Calculated properties

Within HISS+SOC, a (11-20) film of YScAu2Ga2 (about 9 Å thick) is found to have a calculated band-gap energy of 0.00 eV.

Within MACE-MPA-0 (machine-learned potential), SrH2PbO2Br2 (No. 8) is found to have a V/N of 20.4 Å3/atom.

Sn incorporated on the Al sublattice (next to 2 P and 2 Sb) in Al3PAsSb (No. 20) (1 in every 12 substituted) was studied in r2SCAN, where its energy of substitution equals 1.78 eV.

Within HISS+SOC, Ag2CdGeSe2Te2 (C2) is found to have a calculated widest DOS gap near the Fermi level EF of 0.965 eV and a calculated highest occupied to lowest unoccupied eigenvalue gap of 0.965 eV.

A15 Mo3Pt (Pm-3n) was studied in PBEsol, where its density of states within about 0.4 eV of the Fermi energy equals 0.986 states/eV per atom.

MnCuZn6 (No. 123) was studied in r2SCAN, where its density of states within about 0.4 eV of the Fermi energy equals 0.287 states/eV per atom, its spin polarization near the Fermi level equals -31.91 % and its highest spin magnetic moment among all atomic sites equals 3.694 Bohr magnetons.

Ta incorporated on the Al sublattice in Pt2CuAl (No. 123) (1 in every 8 substituted) was studied in MACE-MPA-0 (machine-learned potential), where its energy of substitution equals 0.81 eV.

Sr2Cu3Al6 (No. 189) was studied in r2SCAN, where its formation energy per atom equals -0.25 eV/atom.

Rb2TcBr2I4(1 1 0) surface (No. 12) (12.3 Å thick) was studied in PBEsol, where its surface energy per unit area equals 0.07 J/m^2.

Within HSE06, Ag incorporated on the Si sublattice in zircon-type hafnium orthosilicate (1 in every 6 substituted) is found to have a cell length a of 6.584 Å, a lattice parameter c of 6.033 Å, an avg. dopant–NN distance (4 neighbors) of 1.952 Å and an atomic volume change ΔΩ/Ω0 of 2.154 %.

Within r2SCAN, alpha-sodium monouranate(1 0 0) surface (11.4 Å thick) is found to have a surface energy per unit area of 0.58 J/m^2.

Within PBEsol+DMFT, Mo2VSe2Te4 (No. 156) is found to have a largest paramagnetic-state d-shell local moment at long times of 0.733 Bohr magnetons and a max. instantaneous d moment of 1.914 Bohr magnetons.

Within r2SCAN, TiNi5Si (No. 123) is found to have a density of states within about 0.4 eV of the Fermi energy of 0.346 states/eV per atom.

BaAu3Si(1 0 0) surface (No. 107) (7.0 Å thick) was studied in HSEsol+SOC, where its density of states within about 0.2 eV of the Fermi energy equals 0.323 states/eV per atom.

Cd2Hg4S3Se3 (No. 8) was studied in PET-MAD-S 1.6 (machine-learned potential), where its V/N equals 27.6 Å3/atom.

Within r2SCAN, La2Cu5Au (Amm2) is found to have a crystallographic density Dx of 8.410 g cm⁻³, an average nearest-neighbour interatomic distance of 2.641 Å, a cell length a of 4.325 Å, a b lattice parameter of 6.361 Å, a lattice parameter c of 11.37 Å and an average distance between Au and its 12 nearest neighbours of 3.016 Å.

In3GaPSb3 (No. 8) was studied in r2SCAN, where its formation energy per atom equals -0.25 eV/atom.

A substitutional Ca atom in alpha-tin (1 in every 32 substituted) was studied in HSE06, where its energy of substitution equals 1.37 eV.

Within PBEsol, N incorporated on the B sublattice in primitive tetragonal YRh4B4 (1 in every 16 substituted) is found to have a density of states within about 0.4 eV of the Fermi energy of 0.387 states/eV per atom.

V2IrCo2 (No. 127) was studied in PBEsol, where its density of states within about 0.4 eV of the Fermi energy equals 1.001 states/eV per atom.

B incorporated on the N sublattice in Ba2RhBiN (No. 123) (1 in every 6 substituted) was studied in PBEsol (remark: doubtful: the cell isn't fully relaxed), where its energy of substitution equals 2.46 eV.

Cd5S3Se2(0 1 0) surface (No. 8) (4.2 Å thick) was studied in optB88-vdW (remark: doubtful: it includes the strain energy of another functional's geometry), where its surface energy per unit area equals 0.47 J/m^2.

ZrSnTe4 (No. 36) was studied in PET-MAD-S 1.6+D3(BJ) (machine-learned potential), where its formation energy per atom equals -0.66 eV/atom.

Ag4TeSeS4 (Cm) was studied in WC (remark: doubtful: it includes the strain energy of another functional's geometry), where its formation energy referenced to the I4/m phases of Ag4TeSe5 and Ag4TeS5 equals 5.043 meV atom⁻¹.

Within r2SCAN, Zr4Ir4Fe3Co (No. 10) is found to have a crystallographic density Dx of 11.90 g cm⁻³, an average nearest-neighbour interatomic distance of 2.631 Å, a cell length a of 4.904 Å, a b lattice parameter of 5.418 Å, a lattice parameter c of 7.147 Å and a conventional-cell β of 90.64 °.

A neutral O interstitial in Ti6Bi2N (P-3m1) (27-atom cell) was studied in r2SCAN, where its largest atomic shift in the host crystal equals 0.111 Å.

Within r2SCAN, a neutral S self-interstitial in Rb2CoNi2S4 (No. 69) (supercell of 36 atoms) is found to have a calculated widest DOS gap near the Fermi level EF of 0.572 eV and a calculated highest occupied to lowest unoccupied eigenvalue gap of 0.572 eV.

Ni substituting for Co (6-fold site) in YCo5 (P6/mmm) (6.67% Ni) was studied in PBEsol, where its density of states within about 0.4 eV of the Fermi energy equals 1.428 states/eV per atom, its spin polarization near the Fermi level equals -65.52 %, its net spin magnetisation per cell equals 19.52 Bohr magnetons and its highest spin magnetic moment among all atomic sites equals 1.485 Bohr magnetons.

BaAl2Ge2 (No. 139) was studied in PBEsol, where its cell length a equals 4.264 Å and its lattice parameter c equals 12.49 Å. Measurements on it find a = 4.185, c = 13.453 Å (diffraction).

Within PBEsol, CaV3O8 (No. 12) is found to have an aggregate compressional wave velocity VP of 6.024 km s⁻¹, a S-wave velocity of the polycrystalline material of 3.403 km s⁻¹ and an elastic-constant Debye temperature TD of 476.8 K.

RbScTe2 (No. 194) was studied in GAM, where its directionally averaged hole effective mass (harmonic mean) equals 0.358 m₀.

Within PBEsol, Au2SnBi(1 0 0) surface (No. 59) (6.6 Å thick) is found to have a surface energy per unit area of 0.71 J/m^2.